Benchmark for C5H5ClN4 (Cmce)

### Volume
| source | value | notes |
|---|---|---|
| lab | 11.48 Å³/atom | 298 K, diffraction |
| r2SCAN+rVV10 | 10.95 Å³/atom | calculated |